HSE06@PBE predicts that ordered RbBr0.75Cl0.25 in Im-3m, no. 229 has a calculated smallest direct gap of 5.501 eV.
PBEsol predicts that HfO6Pb2Sn in I4mm, no. 107 has a calculated smallest direct gap of 2.623 eV.
HSEsol gives ordered Cs0.5Na0.5PbBr3 in P4/mmm, no. 123 (under 3 GPa pressure) a calculated smallest direct gap of 1.917 eV.
HSE06@PBE predicts that C6Si5Sn in Cm, no. 8 (under uniaxial strain of +0.75% in the [001] direction) has a calculated smallest direct gap of 3.289 eV.
HSE06 gives Ga3AlN4 in C2/m a calculated smallest direct gap of 3.003 eV. As measured, Ga3AlN4 (alloy, P63mc) has a band gap of 3.95 eV (film, 106 nm, 300 K, spectroscopic ellipsometry).
r2SCAN gives ordered AlAs0.75Sb0.25 in R3m, no. 160 (+2% equibiaxial strain in (0001), other strain components zero) a calculated smallest direct gap of 0.926 eV.
HSE06@PBE gives Al4As5In2P in Cm, no. 8 (cell parameters taken from Ga2Al4PAs5) a calculated smallest direct gap of 2.216 eV.
HSE03 gives Ruddlesden-Popper Sr2HfO4 in I4/mmm a calculated smallest direct gap of 5.179 eV.
WC gives CdCl6Cs2Pb in P4/mmm, no. 123 (-0.5% equibiaxial strain in (001)) a calculated smallest direct gap of 2.306 eV.
revPBE+D3(BJ) predicts that Na2CO3 (sodium carbonate) in C2/m, no. 12 (+3% equibiaxial strain in (001)) has a calculated smallest direct gap of 4.414 eV.
HSE06 predicts that O2PbSTi in P4mm, no. 99 (under 20 GPa pressure) has a calculated smallest direct gap of 0.820 eV.
r²SCAN+rVV10 gives ordered W0.5Mo0.5Te2 in P-6m2, no. 187 (under 3 GPa pressure) a calculated smallest direct gap of 1.046 eV.